DFT results

We ran TASK on tetragonal EuFCl (space group P4/nmm) and found that its highest spin magnetic moment among all atomic sites is 6.625 μB.

We ran r2SCAN+rVV10 on tetragonal SrMnBi₂ (space group I-4m2) (under 6 GPa pressure) and found that its highest spin magnetic moment among all atomic sites is 4.119 μB. When SrMnBi2 (I4/mmm) at ambient pressure is measured, the ordered moment is 3.75 μB (single crystal, for Mn, 10 K, single-crystal neutron diffraction).

When monoclinic V₂Hf₂O₇ (space group C2/m) is calculated with DFT (r2SCAN), the highest spin magnetic moment among all atomic sites is 1.876 μB.

When rhombohedral HgMn₂GeO₆ (space group R3) is calculated with OFR2, the highest spin magnetic moment among all atomic sites is 4.360 μB.

When trigonal CsScMnI₆ (space group P312) ((0001)-plane biaxial strain: +1.5%) is calculated with hybrid DFT (HSE06), the highest spin magnetic moment among all atomic sites is 4.521 μB.

When NaCrO2 (space group C2/m) is calculated with DFT (r2SCAN), the highest spin magnetic moment among all atomic sites is 2.814 μB.

When tetragonal VGeO₄ (space group I4₁md) is calculated with DFT (r2SCAN), the highest spin magnetic moment among all atomic sites is 0.875 μB.

We ran TASK on tetragonal BaLaFe₄O₇ (space group I-4) and found that its highest spin magnetic moment among all atomic sites is 3.803 μB.